DFT results

## LaRuGeN [P4/nmm]
PBEsol results
resistivity ρ at 300 K: 46 μΩ-cm

## Hf2SSe3 [P-3m1]
r²SCAN+rVV10 results
cell volume per atom: 25 Å3/atom

## iron monoboride [Cmcm], +2.4% biaxial strain in the (001) plane
r²SCAN results
cell volume per atom: 8 Å3/atom
expt.: unstrained FeB (Pnma): volume 8.23 Å³/atom (300 K, diffraction)

## Sc-Co-Ru-Ni compound Sc3CoRuNi [I4/mmm]
r²SCAN results
remark: doubtful: a missing or small moment may come from starting with too little spin, or none
density of states N(E) averaged over approximately EF ± 0.4 eV: 0.411 states/eV per atom
maximum zone-centre vibrational frequency of the computational cell: 314.8 1/cm
energy of mixing ΔE_mix (reference states: Sc3Ru2Ni and Sc3Co2Ni, both in space group P4/mmm): 18.01 meV atom⁻¹

## tungsten molybdenum boride (W2MoB2) [P4/mbm]
HSE06 results
cell volume per atom: 11 Å3/atom

## Sr2AlNbO6 [I4/m], +1.2% uniaxial strain along [110]
r²SCAN results
remark: doubtful
static dielectric constant κ: 27
expt.: unstrained SrAl0.5Nb0.5O3 (alloy, Fm-3m): static permittivity 19 (ceramic, microwave frequency, labelled O2, sintered at 1550 C)

## Hf-Cu compound HfCu2 [I4/mmm]
PBEsol results
density of states N(E) averaged over approximately EF ± 0.2 eV: 0.481 states/eV per atom
average vF: 2.842 10⁵ m/s
orientationally averaged unscreened plasma frequency: 3.160 eV
free-carrier plasma energy in the ab plane: 3.485 eV
ħω_p,c: 2.378 eV
orientation-averaged ρλ product: 19.48 10⁻¹⁶ Ω m²

## Y-Ni-Ga compound Y2NiGa [P4/mmm]
MACE-MPA-0 (machine-learned potential) results
minimum optical phonon frequency ω_min at the Γ point (imaginary modes negative): 83.69 1/cm

## strontium copper germanide (SrCuGe) [P6_3/mmc], +1.6% biaxial strain in the (11-20) plane
r²SCAN results
out-of-plane strain ε⊥ for the (11-20) orientation: -1.211 %

## manganese gallium germanide (MnGaGe) [P4/nmm]
GAM results
density of states N(E) averaged over approximately EF ± 0.2 eV: 0.559 states/eV per atom
near-EF spin polarization: -25.61 %
largest local magnetic moment (spin contribution): 3.283 μ_B
expt.: ordered moment 1.66 μB (Cu2Sb type, for Mn, M(I) site)

## Al2BPAs2 [P3m1], at 9 GPa
r²SCAN results
remark: without LO-TO splitting
ω_max(Γ): 694 1/cm

## lead cadmium selenide (Pb6CdSe7) [I4/mmm], +1% biaxial strain in the (110) plane
HSE06 results
lattice constant a: 4.361 Å
unit cell dimension c: 43.01 Å
density ρ: 7.750 g/cm³
mean distance to the closest neighbouring atom: 2.918 Å
minimum distance from Cd to its nearest neighbors: 2.760 Å
distance from cadmium to the furthest atom in its first coordination sphere: 3.101 Å

## Pt2SeS [Fmmm], -1.5% uniaxial strain along [100]
rev-vdW-DF2 results
cell volume per atom: 20 Å3/atom

## MgSbSe2Br [C2/m]
HSE06 results
theoretical band gap Eg: 2.2 eV

## Sc3CoAl3Ge2 [P-62m]
PBEsol results
elastic tensor component C33: 200.9 GPa
elastic tensor component C44: 107.1 GPa
VRH Poisson's ratio: 0.193
polycrystalline longitudinal elastic wave velocity vl: 6.878 km/s
polycrystalline transverse sound velocity: 4.242 km/s
θD from the mean sound velocity: 547.5 K

## Y-Ir-Al compound YIrAl2 [Cmcm]
LAK results
density of states N(E) averaged over approximately EF ± 0.2 eV: 0.563 states/eV per atom

## Ti-Pt-Ni-Ga compound Ti3Pt2NiGa3 [P-62m]
PET-OMat-S (machine-learned potential) results
E_form: -0.7 eV/atom

## lithium silver lead iodide (LiAgPb2I6) [R3]
HSE06 results
theoretical band gap Eg: 3.2 eV

## manganese aluminum [Pm-3m]
r²SCAN results
net magnetization: 1.6 Bohr magnetons per atom

## gallium nitride [P4_2/mnm]
PBEsol results
cell volume per atom: 12 Å3/atom
expt.: GaN (P63mc): volume 11.52 Å³/atom (diffraction)

## P2Se [P21/m], -0.75% biaxial strain in the (001) plane
r²SCAN+D3(BJ) results
minimum optical phonon frequency ω_min at the Γ point (imaginary modes negative): 82.79 1/cm

## Hf-Cu-Ni-Zn compound HfCuNi3Zn [R3m]
r²SCAN results
E_form: -0.3 eV/atom

## PtSeSO8 [Cm], +1.6% biaxial strain in the (010) plane
rev-vdW-DF2 results
cell volume per atom: 14 Å3/atom

## Zr-Au compound ZrAu [P4/nmm]
PBEsol results
E_form: -0.6 eV/atom